First-principles data

Formula; Space group; Case; Method; Remark; E_vac − EF [eV]; experiment
C14 Mg2Y; P63/mmc; (10-10) surface, 15.6 Å film; DFT-PBEsol; -; 3.39; -
fcc Pd; -; (1 1 1) face, d_slab = 9.0 Å; DFT-PBE; -; 5.31; work function = 5.55 eV ((111) face)
YCBr; C2/m, monoclinic; two-dimensional crystal, 1-layer; r2SCAN+rVV10; -; 4.55; -
ScAsSe2Te; R3m; sheet, 2 layers; optB88-vdW; doubtful; 6.64; -
intermetallic PbSn; R-3m, rhombohedral; (11-20) face, d_slab = 8.5 Å; DFT-PBEsol; -; 3.83; -
intermetallic Fe2CoNi; Imm2, orthorhombic; (1 0 0) face, d_slab = 3.7 Å; DFT-r2SCAN; -; 4.06; -
silver palladium oxide Ag2PdO2; Immm, orthorhombic; (0 1 0) face, d_slab = 6.8 Å; DFT-r2SCAN; -; 4.95; -
marcasite FeTe2; -; (0 1 0) face, d_slab = 15.4 Å; DFT-PBEsol; doubtful; 4.77; -